α′-Ag3In (Pm-3m)
functional: DFT (LDA)
average volume per atom: 17.4 Å³/atom
measured: volume 17.79 Å³/atom (diffraction)

Ti-Mo-Al compound Ti2MoAl (Fm-3m), (110) surface, t_film = 8.9 Å
functional: DFT-PBE
vacuum work function: 4.39 eV

In3GaSe2S2 (P3m1)
functional: PBEsol+D3(BJ)
mh* (harmonic average over directions): 0.168 m_0

As2SSeBrCl (Pm)
functional: r2SCAN+D3(BJ)-ATM
conduction-band effective mass: 0.41 m_0

Hf3ZrO8 (I-42m), neutral Hf vacancy (site 2 of 2), 24-atom cell, from the pure elements
functional: DFT-PBE
energy of formation: 16.74 eV

molybdenum niobium vanadium sulfide Mo3Nb2VS12, sheet
functional: DFT (r2SCAN)
enthalpy of mixing from the two-dimensional end members MoVS4 and MoNbS4 of the same structure type: 2.359 meV per atom

(110) MoPt2-type VNi2 surface, t_film = 8.1 Å
functional: DFT-PBEsol
vacuum work function: 4.99 eV

β-GaS, sheet, 2 ML
functional: PBE0@PBE
calculated Eg (direct): 3.840 eV
measured: bulk GaS (P63/mmc): smallest direct gap 3.05 eV

SiGe (Pmma), (100) surface, 4.0 Å film, hydrogen-capped
functional: HSE06@PBE
calculated band gap: 2.84 eV
measured: Si0.5Ge0.5 (alloy, amorphous): optical gap 1.43 eV (film, hydrogenated a-Si,Ge:H, about 50 at.% Ge, magnetron sputtered, Tauc plot)

nickel germanide NiGe, (001) film, around 12 Å in thickness
functional: DFT-PBEsol
vacuum work function: 4.45 eV

(110) Hf5CN4 surface (I4/m), t_film = 10.2 Å
functional: DFT-PBE
D(E) averaged from about 0.2 eV below to about 0.2 eV above EF: 0.338 states/eV per atom

Mg2CdZnS2O2 (Pm)
functional: DFT-PBEsol
polycrystalline shear modulus in the Voigt-Reuss-Hill approximation: 23.66 GPa
aggregate Young's modulus Y (VRH): 64.66 GPa
highest Γ-point phonon frequency of the simulation cell: 576.2 cm^-1
alloy formation enthalpy from the Pm parent compounds Mg2CdZnO4 and Mg2CdZnS4: 44.92 meV per atom
ν_VRH: 0.366
aggregate compressional wave velocity VP: 5.322 km/s

sodium bismuth sulfide NaBiS2 (Fdd2), (010) surface, t_film = 8.8 Å
functional: DFT (r2SCAN)
remark: doubtful: it includes the strain energy of another functional's geometry
E_surf: 0.30 J/m^2

Sn3Ge3Si4 (Cm), neutral Si-on-Ge antisite (next to 1 Ge and 3 Si), 30-atom cell, from the pure elements
functional: PET-OMat-S (machine-learned potential)
energy of formation: 0.13 eV

magnesium tin sulfide Mg2SnS3 (P-3m1)
functional: DFT (r2SCAN)
cell length a: 3.809 Å
cell parameter along the c axis: 9.573 Å
crystal density: 3.638 g/cc
mean nearest-neighbour distance: 2.674 Å
shortest interatomic distance d_min: 2.627 Å

(001) Ga2Ge2O7 surface (C2/c), t_film = 9.3 Å
functional: DFT-PBE
mean nearest-neighbour distance: 1.778 Å
film thickness (nucleus to nucleus): 7.858 Å
shortest interatomic distance d_min: 1.728 Å